Calculated properties

compound, space group, case, theory, remark, result, measured
Ga3SeS2, "C2/m, No. 12", "2D slab, 1 layer", PBE+D3(BJ), -, ΔE_f -0.62 eV per atom, -
HfNbCN, R3m, "(11-20) surface, 6.4 Å film", DFT (PBE), -, mean nearest-neighbour distance 2.117 Å; z_max − z_min of the slab's atomic positions 4.795 Å; shortest interatomic distance 2.068 Å, -
β-SrSi2, -, -, r2SCAN meta-GGA, -, mean density of states in a window of roughly ±0.2 eV centred on E_F 0.288 states/eV per atom, -
Cd3Pr, Fm-3m, -, DFT (PBE), not the ground state, net magnetization 0.60 μB per atom, -
Na2PdAs2, "Cmcm, No. 63", -, PET-MAD-S 1.6+D3(BJ) (machine-learned potential), -, lowest q = 0 optical phonon frequency ν_opt (minus sign if imaginary) 15.12 cm⁻¹, -
BaSrHf2O6, "Cmmm, No. 65", -, SevenNet-l3i5 (machine-learned potential), -, G_H 93.42 GPa; modulus of elasticity (Hill average) 232.9 GPa; max. Γ phonon freq. (computed cell) 774.5 cm⁻¹; ν (Hill average) 0.247; polycrystalline P-wave velocity 5.980 km/s; transverse sound velocity v_t of the polycrystalline aggregate 3.467 km/s, -
Nb2MoCo9, R3m, -, DFT (PBEsol), -, mean density of states in a window of roughly ±0.4 eV centred on E_F 0.988 states/eV per atom, -
NbTiO4, "Cmmm, No. 65", -, DFT (PBE), -, cell length a 6.685 Å; unit cell dimension b 6.826 Å; c-axis lattice parameter 2.985 Å; calculated density 4.992 g/cm^3; mean nearest-neighbour distance 2.004 Å; shortest interatomic distance 1.988 Å, -
In2GaSb3, Imm2, "(010) surface, 13.5 Å film", HSE06 hybrid DFT, -, ionization potential 4.80 eV, -
In2Te5, "Cmc21, No. 36", "2D slab, 2 layers", HSE06@PBE, -, ionization potential 5.27 eV, -
delta-TiH2, -, "(110) face, 10.9 Å film", DFT (PBEsol), -, workfunction 3.24 eV, -
cuprite (Cu2O), -, "(111) face, 7.3 Å film", HSE06 hybrid DFT, -, E_vac − E_CBM 3.73 eV, "Cu2O (cuprite, Pn-3m): electron affinity = 3.1 eV (300 K, approximate)"
InGaS3, "Cm, No. 8", "(010) face, 3.8 Å film", HSE06@PBE, -, E_vac − E_CBM 4.27 eV, -
B31 NiSi, -, "(100) face, 7.7 Å film", DFT (PBE), doubtful: it includes the strain energy of another functional's geometry, surface formation energy 2.13 J m⁻², -
Ga4Te2SeS, -, 2D slab, DFT-LDA, doubtful, ionization potential 5.60 eV, -
RuTe2, -, "(010) slab, about 13 Å thick, with Se for the outermost Te", HSE06 hybrid DFT, -, calculated direct band gap 1.045 eV, -
WMoS3Se, -, 2D slab, DFT (PBEsol), doubtful, E_vac − E_CBM 4.06 eV, -
InScZnO4, "R3m, No. 160", "(11-20) face, 6.8 Å film", DFT (PBEsol), -, surface formation energy 1.10 J m⁻², -
LiGaSSe, Pmn21, -, DFT (PBEsol), -, cell volume per atom 21.7 Å³ per atom, -
Rh, "Fm-3m, No. 225", -, rev-vdW-DF2, -, calculated band gap E_g 0.00 eV, "band gap = 0 eV (a metal, no gap)"
NbSi2, "P3212, No. 153", "neutral N interstitial (N_i), 27-atom cell, Nb-rich", DFT (PBE), -, E_f 1.65 eV, -
SnZnS2, "R3m, No. 160", -, GLLB-SC, -, hole eff. mass (directional harmonic avg.) 0.632 m₀, -
InGaAsP, P3m1, "(11-20) surface, 4.1 Å film", DFT (PBEsol), -, calculated direct band gap 1.946 eV, -
Ti2Nb2C3N, "I4/mmm, No. 139", -, DFT-LDA, -, ΔE_f -1.09 eV per atom, -